| Compound | Space group | System | Method | Remark | Result | lab value |
|---|---|---|---|---|---|---|
| CoNi3Se4 | P-43m | -1.5% biaxial strain in the (110) plane, other dimensions held | r2SCAN meta-GGA | - | net spin moment 0.17 μ_B/atom | - |
| trigonal InAlPBi | P3m1, no. 156 | - | PET-OMat-S (machine-learned potential) | - | V/N 29.0 Å3/atom | - |
| trigonal Ge8SiC7 | P3m1, no. 156 | biaxial ε∥ = -0.8%, (0001) plane | DFT-LDA | - | electronic DOS in a window of about ±0.4 eV centered on the Fermi energy 0.244 states/eV per atom | - |
| rhombohedral Co2In2SnSb | R3m, no. 160 | - | r2SCAN meta-GGA | - | formation energy 0.06 eV per atom | - |
| trigonal PdAuIn2 | P-3m1, no. 164 | - | LAK | - | electronic DOS in a window of about ±0.2 eV centered on the Fermi energy 0.429 states/eV per atom; average band velocity magnitude at EF 8.948 10⁵ m/s | - |
| tetragonal AgAu2PSe4 | I-42m, no. 121 | - | WC | - | formation energy 0.05 eV per atom | - |
| tetragonal ZrVNi2Ge4 | P4mm, no. 99 | - | r2SCAN meta-GGA | - | net spin moment 0.21 μ_B/atom | - |
| monoclinic Ge10SiC | Cm, no. 8 | at p = 4 GPa | r2SCAN meta-GGA | - | V/N 19.6 Å3/atom | - |
| AlTe | Fm-3m | - | WC+SOC | - | electronic DOS in a window of about ±0.2 eV centered on the Fermi energy 0.439 states/eV per atom; average band velocity magnitude at EF 9.947 10⁵ m/s | - |
| monoclinic Fe3Ni7 | C2/m, no. 12 | biaxial ε∥ = +4.5%, (001) plane | HSE03 | - | computed bandgap 0.00 eV | - |
| ZnPt4Ni2Pd2 | Imm2 | - | r2SCAN meta-GGA | - | net spin moment 0.32 μ_B/atom | - |
| monoclinic PtCu5 | P2/m, no. 10 | - | optB86b-vdW | doubtful: it includes the strain energy of another functional's geometry | formation energy -0.06 eV per atom | - |
| rhombohedral MoF6 | R-3, no. 148 | - | r2SCAN+D3(BJ) | - | computed direct gap Eg,dir 4.635 eV | - |
| monoclinic Ba2YBiO2Te3 | Cm, no. 8 | in the unit cell of Ba2ScBiO2Te3 | r2SCAN meta-GGA | - | avg. NN distance rNN 2.529 Å; average first-shell bond length around the Y site 2.035 Å | - |
| rhombohedral YSc2Ga2N5 | R3m, no. 160 | - | r2SCAN meta-GGA | - | crystal density 5.731 g cm⁻³; avg. NN distance rNN 2.218 Å; cell parameter a 3.196 Å; c-axis lattice parameter 38.15 Å; mean bond length between the Ga site and its 6 nearest neighbours 2.187 Å | - |
| Mo3Cr5 | P4/mmm | - | r2SCAN meta-GGA | - | V/N 13.0 Å3/atom | - |
| monoclinic NaHSe | P2_1/m, no. 11 | - | BEEF-vdW | without LO-TO splitting | maximum zone-center phonon frequency (no LO-TO splitting) 2274 cm^-1 | - |
| orthorhombic VRhCoIr | Pmmm, no. 47 | - | MS-PBEl | doubtful: it includes the strain energy of another functional's geometry | formation energy -0.40 eV per atom | - |
| triclinic C4H10N4O2 | P-1, no. 2 | at p = 2 GPa | r2SCAN+rVV10 | - | electron effective mass 1.56 m_0 | - |
| ZrMo2S8 | P-3m1 | - | DFT-LDA | - | hole effective mass (harmonic mean over directions) 0.671 m_0 | - |
| C6H14Cl2N2O2Zn | P-1 | - | rVV10 | - | V/N 10.4 Å3/atom | volume 11.14 Å³/atom (150 K, diffraction) |
| monoclinic C8H4N2S2 | P2_1/c, no. 14 | at p = 6 GPa | r2SCAN+D3(BJ) | - | V/N 9.3 Å3/atom | C8H4N2S2 (P21/c) at ambient pressure: volume 11.69 Å³/atom (153 K, diffraction) |
| tetragonal Y2CoPt | P4/mmm, no. 123 | - | SevenNet-l3i5 (machine-learned potential) | - | elastic constant C44 5.89 GPa; νH 0.421; polycrystalline longitudinal sound velocity 3.582 km s⁻¹; transverse acoustic velocity vT in polycrystalline form 1.324 km s⁻¹; elastic Debye temperature θD 163.8 K | - |
| orthorhombic MgSiN2 | - | at p = 4 GPa | DFT (PBEsol) | - | absorption edge at α = 10 μm⁻¹ 5.364 eV; 589 nm reflectivity 13.73 %; index of refraction at 589 nm 2.177; 589 nm extinction coefficient 0.000; index of refraction at 193 nm 2.936; 193 nm extinction coefficient 0.904 | - |